CaOsF6 [R-3m]; PBEsol+SOC; magnetic moment 0.2 Bohr magnetons per atom
Co5Cu3 [R-3m]; WC; magnetic moment 1.0 Bohr magnetons per atom
Al6SbAs5 [R3]; PBEsol+D3(BJ) (remark: doubtful: it includes the strain energy of another functional's geometry); enthalpy of formation -0.3 eV atom⁻¹
Mo2GaC MAX phase, uniaxially strained by -2.4% along [0001], zero transverse strain; rSCAN; theoretical bandgap energy 0.0 eV; vs experiment: unstrained Mo2GaC (MAX phase, P63/mmc): band gap = 0 eV (a metal, no gap)
Cs2CuAuC4 [P4/mmm]; LDA; lowest zone-centre optic mode frequency (negative when imaginary) 12.11 cm^-1
WGe2 [I4/mmm]; r²SCAN; a 3.323 Å; cell length c 8.181 Å; theoretical density 12.10 g/cm³; avg. NN distance r_NN 2.670 Å; vs experiment: a = 3.337, c = 8.276 Å (MoSi2 type, W-rich limit of homogeneity range, quenched from 77 kbar synthesis, X-ray powder diffraction), density = 12.1 g/cm³ (MoSi2 type, X-ray density, Ge-rich limit of homogeneity range, X-ray powder diffraction)
Zr4Fe2Pt2SbAs3 [C2], -3% biaxial strain in the (100) plane; HSE; theoretical bandgap energy 1.6 eV
HgFeRh4Al2 [P4/mmm]; r²SCAN; enthalpy of formation -0.6 eV atom⁻¹
Ga4PBi3 [P-43m]; TASK; density of states N(E) averaged over approximately E_F ± 0.2 eV 0.015 states/eV per atom
Ba2IrO6 [Fm-3m]; HSE; density of states N(E) averaged over approximately E_F ± 0.2 eV 0.534 states/eV per atom
Au2AgSn [P4/mmm]; GGA-PBEsol; density of states N(E) averaged over approximately E_F ± 0.2 eV 0.276 states/eV per atom; Fermi velocity averaged over the Fermi surface 10.12 10⁵ m/s; Hill shear modulus 23.89 GPa; Young's modulus (Voigt–Reuss–Hill average) 67.05 GPa; C11 123.3 GPa; C12 110.9 GPa
C14H12N2Se4 [P-1]; HSE06+D3(BJ); theoretical bandgap energy 0.0 eV
Al4GaNP4 [Imm2], uniaxial [001] strain of +1%; r²SCAN; m_e* 0.24 mₑ
Hf2ZrNbS8 [P3m1], uniaxial [1-100] strain of +0.8%; rev-vdW-DF2; theoretical bandgap energy 0.0 eV
Ga7P5As2 [I-4m2], fixed In7P5As2 cell; r²SCAN; avg. NN distance r_NN 2.574 Å; ⟨d⟩ from the Ga site to its 4 NNs 2.582 Å
C28H22O2S4 [P21/c], under 2 GPa; rVV10; volume 10 Å³ per atom; vs experiment: C28H22O2S4 (P21/c) at ambient pressure: volume = 10.96 Å³/atom (173 K, diffraction)
monoclinic Y2O3, under 20 GPa; r²SCAN; strong-absorption onset (α = 10 μm⁻¹) 5.689 eV; reflectance at 589 nm 12.15 %; n at 589 nm 2.070; optical constant k at λ = 589 nm 0.000; n at 193 nm 2.696; optical constant k at λ = 193 nm 0.423; vs experiment: Y2O3 (B-type, C2/m) at ambient pressure: refractive index = 1.97 (at 589 nm, only one index listed)
Ag9Au [Pmmm]; r²SCAN; volume 17 Å³ per atom
ZrO2 [Pca21], +3% biaxial strain in the (010) plane; MS1; theoretical bandgap energy 4.4 eV; vs experiment: unstrained ZrO2 (phase not stated): band gap = 5.8 eV
Cd3Sn2Se2Te3 [C2/m], -0.75% biaxial strain in the (001) plane; HSE; volume 28 Å³ per atom
hexagonal Cr2N; LDA (VWN); theoretical bandgap energy 0.0 eV; vs experiment: band gap = 0 eV (metallic, no gap)
Zn3Se2Te [I-4m2], uniaxial [100] strain of +3%; GGA-PBEsol; volume 24 Å³ per atom
ZrPt5Ag2 [I4/mmm]; LDA; density of states N(E) averaged over approximately E_F ± 0.2 eV 0.643 states/eV per atom
Ga3Al2N4P [R3m], uniaxial [0001] strain of +2.4%; GGA-PBEsol; theoretical bandgap energy 0.0 eV
rocksalt InN [Fm-3m]; r²SCAN; theoretical E_g^dir 1.254 eV; vs experiment: InN (P63mc): band gap = 0.71 eV (10 K)
C6H16O14 [P-1], under 4 GPa; HSE06+D3; distance from H to its farthest first-shell neighbor 1.012 Å; ΔV/V -8.924 %
ordered In0.25Al0.125Ga0.625P0.75As0.25 [Pm], fixed In2AlGa5P6Sb2 cell; PBEsol0; theoretical E_g^dir 1.890 eV
Tl2NaLaF6 [I4/m]; PET-MAD-S 1.6 (machine-learned potential); enthalpy of formation -3.1 eV atom⁻¹
Nb2Rh2GaBi [I-42d]; r²SCAN; bulk elastic modulus 162 GPa
ScMn2Ga4 [I4/mmm]; r2SCAN+rVV10; density of states N(E) averaged over approximately E_F ± 0.2 eV 0.577 states/eV per atom; spin polarization P close to the Fermi level -11.15 %; maximum atom-resolved spin moment 3.220 μB
AgCuPdSn [Pmmm]; PET-OMat-S (machine-learned potential); Hill shear modulus 30.49 GPa; Young's modulus (Voigt–Reuss–Hill average) 83.67 GPa; Hill-averaged Poisson ratio 0.372; longitudinal wave speed c_L in a polycrystal 3.894 km s⁻¹; speed of sound (shear waves, polycrystal) 1.758 km s⁻¹; Debye temperature from elastic constants 231.0 K
Fe7Pt2Ni5 [P4/mmm]; GGA-PBEsol; magnetic moment 1.6 Bohr magnetons per atom